Calculated properties

| Compound | Space group | Functional | Remark | Atomic volume [Å³/atom] | experiment |
|---|---|---|---|---|---|
| BaFeSi4O10 | P4/ncc | r2SCANh | - | 14.3 | volume = 14.19 Å³/atom (diffraction) |
| corundum-type Mg4Ta2O9 | P-3c1 | optB86b-vdW | - | 10.9 | volume = 10.82 Å³/atom (diffraction) |
| I3 K1 O13 V2 | Ima2 | r2SCAN+D3 | - | 14.7 | volume = 15.30 Å³/atom (293 K, diffraction) |
| hexagonal P₄O₁₀ | - | vdW-DF3-opt2 | - | 13.9 | volume = 14.48 Å³/atom (diffraction) |
| Cl5 Hg7 In1 S6 | P1̄ | r2SCAN+D4 | - | 25.5 | volume = 25.02 Å³/atom (293 K, diffraction) |
| beta-CdTeO₃ | Pnma | vdW-DF-cx | - | 14.7 | volume = 14.95 Å³/atom (293 K, diffraction) |
| kesterite Cu₂ZnGeSe₄ | - | vdW-DF-cx | - | 21.7 | Cu2ZnGeSe4 (I-42m): volume = 21.73 Å³/atom (diffraction) |
| Na1 Sb1 | P2₁/c | B3LYP | - | 31.3 | volume = 29.80 Å³/atom (diffraction) |
| tetragonal PbTiO₃ | P4mm | revPBE | it relaxed far from the starting structure | 14.8 | volume = 12.68 Å³/atom (298 K, diffraction) |
| Eu3In2P4 | Pnnm | revPBE | - | 26.1 | volume = 25.59 Å³/atom (90 K, diffraction) |
| LBO (LiB₃O₅) | Pna2₁ | HSE06+D3 | - | 8.7 | volume = 8.98 Å³/atom (123 K, diffraction) |
| sinoite (Si₂ON₂) | - | B3LYP | - | 12.1 | volume = 11.81 Å³/atom (diffraction) |